Simulation summary

TASK run on monoclinic Cs2MgZnSTe2 in #8 finished: electron effective mass = 0.44 m_0
DFT-HSE06 run on orthorhombic IrPt2Cu in #47 finished: mean atomic volume = 14 Å³/atom
DFT-HSE06 run on Ga3AlP2As2 in R3m finished: calculated electronic band gap = 1.9 eV
SevenNet-l3i5 (machine-learned potential) run on tetragonal CaRhNiSi2 in #119 finished: E_f = -0.8 eV/atom
r2SCAN+D3(BJ)-ATM run on SrZnSO5 in C2/c finished: direction-averaged hole mass mh (harmonic mean) = 2.243 m_0
DFT-r2SCAN run on tetragonal Y2PSb in #123 finished: lowest q = 0 optical phonon frequency ν_opt (minus sign if imaginary) = 77.79 cm^-1
r2SCAN+rVV10 run on AgInZrSe3 in P21/m finished: E_f = -0.9 eV/atom
DFT-r2SCAN run on rock salt strontium oxide finished: unit cell dimension a = 5.160 Å, density = 5.010 g/cc, nearest-neighbor distance averaged over all atoms = 2.580 Å, minimum distance from Sr to any other atom = 2.580 Å; vs experimental value: a = 5.16 Å (powder, X-ray diffraction), density = 4.99 g/cm³ (rock salt, 300 K, X-ray density)
RS-DDH run on hexagonal beryllium nitride (Be3N2) in #194, -1.2% equibiaxial strain in (0001) finished: calculated electronic band gap = 5.2 eV; vs experimental value: Be3N2 (Ia-3): band gap = 3.8 eV (film, ellipsometry)
PET-MAD-S 1.6 (machine-learned potential) run on rhombohedral RbYSeTe in #160 finished: mean atomic volume = 34 Å³/atom
DFT-PBEsol run on tetragonal Sc2ZrAlN in #123 finished: lowest q = 0 optical phonon frequency ν_opt (minus sign if imaginary) = 213.3 cm^-1, phonon resistivity ρph perpendicular to c at T = 300 K = 23.15 μΩ-cm, phonon-limited electrical resistivity ρc at 300 K = 21.43 μΩ-cm, EPC constant λ = 0.264, electronic MFP λe (T = 300 K) = 7.333 nm
DFT-PBEsol run on monoclinic InGaSbAs in #6 finished: mean atomic volume = 28 Å³/atom